DFT results

We ran GGA-PBE on the (001) face of FeB-type TiB (d_slab = 6.7 Å) and found that its work function is 3.67 eV.
We ran optB88-vdW on the (010) surface of Si2GeC (Cm) (8.6 Å film) and found that its work function is 4.57 eV.
When the (110) face of Be1 Os2 Si1 (No. 225) (d_slab = 8.1 Å) is calculated with GGA-PBEsol, the work function is 5.07 eV.
We ran GGA-PBE on the (110) face of Eu1 Mg1 (No. 221) (d_slab = 11.3 Å) and found that its work function is 2.94 eV.
We ran r²SCAN on the (11-20) face of Co2 Ir1 (No. 164) (d_slab = 5.3 Å) and found that its work function is 4.67 eV.
When the (110) surface of AuIn2 (Fm-3m) (11.6 Å film) is calculated with GGA-PBEsol, the work function is 4.36 eV.
When the Ge_As defect (site 2 of 3) in a sheet of As1 P1 Si2 (with 11.1% germanium) is calculated with GGA-PBE, the work function is 5.51 eV.
We ran GGA-PBE on the (11-20) surface of ZrNbN2 (P-6m2) (9.2 Å film) and found that its work function is 3.79 eV.
Experimentally, Cr (Im-3m) has a work function of 4.4 eV (photoelectric). When the (001) face of alpha-Cr (d_slab = 7.0 Å) is calculated with r²SCAN (remark: doubtful), the work function is 3.70 eV.
When a 2D sheet of Mo2 Re1 S8 W1 is calculated with LDA, the work function is 4.39 eV.
In the lab, Sc (hcp, P63/mmc) shows a work function of 3.5 eV. We ran GGA-PBEsol on the (10-10) face of hcp Sc (No. 194) (d_slab = 8.6 Å) and found that its work function is 3.55 eV.
As measured, the (311) surface of Cu (Fm-3m) has a work function of 4.42 eV ((311) face). We ran GGA-PBE on the (311) face of Cu (d_slab = 9.7 Å) and found that its work function is 4.50 eV.
We ran GGA-PBEsol on the (11-20) face of Ni1 Pt1 (No. 187) (d_slab = 9.4 Å) and found that its work function is 5.05 eV.
When a 2D sheet of Co1 Fe1 Se1 Te1 (No. 25) (number of layers: 2) is calculated with rev-vdW-DF2 (remark: doubtful), the work function is 4.02 eV.
We ran GGA-PBEsol on a slab model of the (110) surface of Al1 Cu1 (thickness ~14 Å, Sn replacing the outermost Al atoms) and found that its work function is 3.99 eV.
We ran LDA on a slab model of the (010) surface of Si2 Ti1 (slab thickness of about 8 Å) and found that its work function is 4.75 eV.